First-principles data

An interstitial Ni atom in ordered HfGe$_{0.5}$Si$_{0.5}$O$_{4}$ in I$\bar{4}$ was studied in the study of a defect (r2SCAN, against HSE06's band edges), where its defect formation energy for a midgap Fermi level, minimized over the allowed atomic chemical potentials equals 3.68 eV and its formation energy of interstitial Ni at mid-gap, referenced to elemental Ni equals 3.61 eV. Experiment gives Cu2Sc2O5 (Pna21) a volume of 11.26 Å³/atom (diffraction). Cu$_{2}$Sc$_{2}$O$_{5}$ in Pna2$_{1}$ was studied in r2SCAN+U, where its average volume per atom equals 11.2 Å³ per atom. Within HSE06, Ba$_{4}$Sr$_{5}$Mn$_{8}$TiO$_{27}$ in R$\bar{3}$m is found to have a calculated E$_{gap}$ of 3.55 eV. Within PBEsol, ordered Rh$_{3}$Ge$_{0.5}$Si$_{0.5}$As in Amm2 is found to have a net magnetization of 0.00 μB per atom. Within r²SCAN, an interstitial H atom in W$_{3}$CrTc$_{8}$Si$_{4}$ in Pm$\bar{3}$m is found to have a binding energy of a single interstitial H atom of -0.62 eV, a partial atomic volume of a single added H atom of 2.3 Å^3 and a net cell magnetic moment change ΔM for one added H atom of 0.02 Bohr magnetons. As measured, Ni2As2O7 (P1) has a volume of 11.44 Å³/atom (295 K, diffraction). Ni$_{2}$As$_{2}$O$_{7}$ in P$\bar{3}$ was studied in r2SCAN+rVV10, where its average volume per atom equals 10.4 Å³ per atom. TaW$_{4}$ in I4/m was studied in OFR2, where its enthalpy of formation equals -0.08 eV atom⁻¹. Within r²SCAN, WPtAg in P4/nmm is found to have an average volume per atom of 16.0 Å³ per atom. YBiO$_{4}$ in P2/c was studied in HSE06, where its calculated E$_{gap}$ equals 2.16 eV. The (101) surface of Sc7Pd39Sn8SiB in Imm2 was studied in r²SCAN, where its surface energy σ equals 1.34 J m⁻². Within r²SCAN, the (10$\bar{1}$0) rhombohedral BaTiO$_{3}$ surface in R3m is found to have a surface energy σ of 1.00 J m⁻². Sr$_{6}$MgPt$_{7}$F$_{42}$ in R$\bar{3}$ was studied in r2SCAN0, where its enthalpy of formation equals -2.66 eV atom⁻¹. Rh4ZnGa2Bi in I4/mmm was studied in r²SCAN, where its net magnetization equals 0.00 μB per atom. Within PBEsol, Rh2TiGa in C2/m is found to have a net magnetization of 0.00 μB per atom. Within r2SCAN+rVV10, Ag$_{8}$Hg$_{3}$Sn$_{4}$TcTe$_{8}$Se$_{8}$ in C2 is found to have a net magnetization of 0.00 μB per atom. Zn$_{20}$W$_{6}$ON$_{24}$Te in P3 was studied in r²SCAN, where its bulk modulus equals 152 GPa. AuIn3O6 in P-1 was studied in r²SCAN, where its enthalpy of formation equals -1.40 eV atom⁻¹. Within HSE06, BaSi$_{4}$O$_{9}$ in Ama2 (carriers: electrons) is found to have a minimum direct CB1–CB2 splitting near the CBM (HSE06, up to 5 eV) of 1.15 eV. Within r²SCAN, SrPtO$_{3}$ in Pnma is found to have a shear modulus of 63 GPa and an elastic modulus (E) of 162 GPa. LaPd$_{6}$Ag in P4/mmm was studied in r²SCAN, where its enthalpy of formation equals -0.41 eV atom⁻¹. ordered NaSn$_{0.75}$Ge$_{0.25}$P in R3m was studied in r2SCAN+rVV10, where its enthalpy of formation equals -0.35 eV atom⁻¹. Ba$_{2}$Sc$_{8}$Ni$_{7}$Sb$_{8}$S$_{2}$ in P$\bar{4}$m2 was studied in PBEsol, where its shear modulus equals 51 GPa and its elastic modulus (E) equals 128 GPa. Na$_{2}$YScTe$_{4}$ in P$\bar{3}$m1 was studied in r2SCAN+rVV10, where its net magnetization equals 0.00 μB per atom. Within r²SCAN, NiOs$_{9}$Cu$_{6}$Zn$_{2}$H$_{2}$ in P3m1 is found to have an average volume per atom of 12.2 Å³ per atom. Within HSE06, ordered GeTa$_{0.5}$Nb$_{1.5}$Te$_{4}$ in P1 is found to have a calculated E$_{gap}$ of 0.22 eV. Within r2SCAN+rVV10, Lu$_{3}$Zr$_{2}$Bi$_{3}$ in P6$_{3}$/mcm is found to have a ρ of 11.03 g/cm3, a formation energy with respect to competing phases of 42 meV/atom, an energy of cohesion of 4.83 eV atom⁻¹ and an electronic density of states at the Fermi level N(E$_{F}$) of 0.40 per eV per atom. MgMnW₃N₅ in R3m was studied in r²SCAN (remark: the magnetic order is undecided), where its net magnetization equals 0.00 μB per atom. Ga3O4F in Pnnm was studied in r²SCAN, where its ρ equals 4.67 g/cm3, its formation energy with respect to competing phases equals 45 meV/atom and its energy of cohesion equals 4.77 eV atom⁻¹. Within HSE06 with spin-orbit coupling, Cu4InGa11As8S8 in P-4m2 is found to have a calculated E$_{gap}$ of 1.18 eV. In the lab, TlCl (Pm-3m) shows a density of 7.02 g/cm³ and a cohesive energy of 508 kJ/mol (heats of formation). Within r2SCAN+rVV10, TlCl in Pm$\bar{3}$m is found to have a ρ of 7.30 g/cm3, a formation energy with respect to competing phases of -215 meV/atom and an energy of cohesion of 3.05 eV atom⁻¹. Within r²SCAN, CdAl4B7 in P-3m1 is found to have an enthalpy of formation of -0.01 eV atom⁻¹. Within r2SCAN+U+rVV10, the (001) surface plane of kusachiite (Bi$_{2}$CuO$_{4}$) is found to have an ionisation energy of 5.25 eV.